Simulation summary

DFT-r2SCAN gives FePtSb4 (P2_1/c, no. 14) a volume of 22 Å³ per atom.

DFT (LDA) gives NaLaPb2 (P4/mmm) a volume of 28 Å³ per atom.

r2SCAN+rVV10 gives Rb7NbAs4 (Pmn2_1, no. 31) a volume of 35 Å³ per atom. When it is measured, the volume is 36.18 Å³/atom (diffraction).

DFT-r2SCAN gives Ni5Ge3 (C2/c) a volume of 12 Å³ per atom.

DFT-HSE06 gives ZnBeSi2N4 (I-4, no. 82) a volume of 9 Å³ per atom.

DFT-r2SCAN gives Ta3MoCo2 (Fmm2, no. 42) a volume of 15 Å³ per atom.

r2SCAN+rVV10 gives MgHg3Te4 (P-43m, no. 215) a volume of 34 Å³ per atom.

DFT-r2SCAN gives rutile zinc difluoride a volume of 12 Å³ per atom. In the lab, it shows a volume of 11.56 Å³/atom (293 K, diffraction).